Calculated properties

1. PbCu2O2 (space group C2/c, no. 15): DFT-HSE06 volume per atom 16 Å³ per atom; vs experiment: volume = 15.08 Å³/atom (diffraction)
2. HfPdGe (space group P21/m, no. 11): DFT-r2SCAN volume per atom 17 Å³ per atom
3. Ag8Hg3PdSn4Se16 (space group Cm, no. 8): r2SCAN+rVV10 volume per atom 27 Å³ per atom
4. IrZn15 (space group P-6m2, no. 187): DFT-r2SCAN volume per atom 14 Å³ per atom
5. KNbN2 (space group Pbca, no. 61): DFT-r2SCAN volume per atom 18 Å³ per atom
6. CuHgF5 (space group C2/m, no. 12): DFT-r2SCAN volume per atom 13 Å³ per atom
7. AgAlO2 (silver aluminum oxide) (space group P63/mmc, no. 194): DFT-r2SCAN volume per atom 11 Å³ per atom; vs experiment: volume = 11.09 Å³/atom (diffraction)
8. Ba3SrTa2O9 (space group P63/mmc, no. 194): DFT-HSE06 volume per atom 17 Å³ per atom; vs experiment: volume = 16.34 Å³/atom (diffraction)